DFT results

[BEEF-vdW] Cs2W3O9(TeO3) (P63): isotropic shear modulus = 23.5 GPa, isotropic Young's modulus = 59.8 GPa, aggregate Poisson's ratio = 0.269, elastic stiffness constant C11 = 122 GPa, elastic stiffness constant C12 = 52.6 GPa, elastic stiffness constant C13 = 22.1 GPa
[r²SCAN+D3] wolframite indium orthotantalate (P2/c): compression modulus = 192 GPa [expt.: bulk modulus 179 GPa (powder, X-ray diffraction under pressure)]
[DFT (PBE)] rock salt europium monoselenide (Fm-3m) (remark: the same as without the splitting, since it is a metal in PBE): highest zone-centre mode frequency (LO/TO splitting included) = 133 cm^-1 [expt.: zone-centre LO phonon 176 cm⁻¹ (cubic, 4.2 K, Raman scattering)]
[DFT (PBEsol)] GdMnO3 (Pnma): μ_spin(Gd) = 6.75 μB, μ_spin(Mn) = 3.18 μB
[r²SCAN with independent particles and r²SCAN's gap] rock-salt LiCl (Fm-3m), on the r2SCAN structure: electronic contribution to the dielectric constant = 3.02 [expt.: electronic permittivity 2.75 (optical)]
[RPBE] K2Mg(CO3)2 (dipotassium magnesium dicarbonate) (R-3m): elastic stiffness constant C33 = 31.5 GPa, elastic stiffness constant C44 = 11.8 GPa, elastic stiffness constant C66 = 38.2 GPa
[r2SCAN meta-GGA] NaAsS2 (P21/c): formation energy from the elements = -0.72 eV/atom
[r²SCANh] B2 caesium chloride: isotropic shear modulus = 10.9 GPa, isotropic Young's modulus = 27.3 GPa, aggregate Poisson's ratio = 0.254, elastic stiffness constant C11 = 37.4 GPa, elastic stiffness constant C12 = 9.0 GPa, elastic stiffness constant C13 = 9.0 GPa [expt.: shear modulus 10 GPa, Young's modulus 25 GPa, Poisson's ratio 0.264 (isotropic value compiled from measured elastic data), C11 37 GPa (CsCl type, 298 K), C12 9 GPa (CsCl type, 298 K)]
[r2SCAN meta-GGA] Cs2NaBiCl6 (Fm-3m): calculated energy gap = 4.20 eV [expt.: optical gap 3.42 eV (UV-vis absorption)]
[r2SCAN meta-GGA] cubic gadolinium sesquioxide: calculated energy gap = 3.91 eV [expt.: band gap 5.2 eV]
[LAK] TbB4 (terbium tetraboride) (P4/mbm): volume = 10.3 Å3/atom [expt.: volume 10.22 Å³/atom (diffraction)]
[rev-vdW-DF2] MgAgAs-type ErPdSb: compression modulus = 97 GPa
[HSEsol] WOCl4 (I4): calculated minimum direct energy gap = 3.15 eV
[MS2] gamma′-Ni3Al (Pm-3m): μ_spin(Ni) = 0.41 μB [expt.: ordered moment 0.075 μB (cubic Cu3Au type (L1_2), for Ni, magnetisation)]
[DD-RSH-CAM with spin-orbit coupling] CsGeB3O7 (Pna21), r²SCAN-relaxed geometry: calculated energy gap = 9.65 eV [expt.: band gap 5.76 eV]
[HSE06+D3] C14 HfMn2 (P63/mmc): volume = 17.1 Å3/atom [expt.: volume 14.79 Å³/atom (diffraction)]
[r²SCANh] 2H-stannic sulfide: lattice parameter a = 3.667 angstrom, lattice constant c = 6.276 angstrom [expt.: a = 3.65, c = 5.9 Å (1T layered)]
[r²SCAN+rVV10] CuCrO2 (R-3m): energy required to separate the solid into free neutral atoms = 5.19 eV/atom
[optB86b-vdW] cubic gallium monoarsenide: compression modulus = 64 GPa [expt.: bulk modulus 75 GPa (cubic)]
[r²SCAN0] Ca4LaO(BO3)3 (Cm): volume = 12.8 Å3/atom [expt.: volume 13.01 Å³/atom (diffraction)]
[MS2] intermetallic CaBi2 (Cmcm): formation energy from the elements = -0.58 eV/atom
[DFT (PBE)] L21 Ni2MnIn: magnetization M = 1.06 μ_B/atom [expt.: saturation moment per atom 1.085 μB (low-temperature magnetization)]
[LC-ωPBE] RbBa2P5O15 (Pc), r²SCAN-relaxed geometry: calculated energy gap = 12.82 eV
[optB88-vdW] alpha-manganous sulfate: formation energy from the elements = -1.53 eV/atom [expt.: formation enthalpy -1065.3 kJ/mol, or -1.8402 eV/atom (298 K)]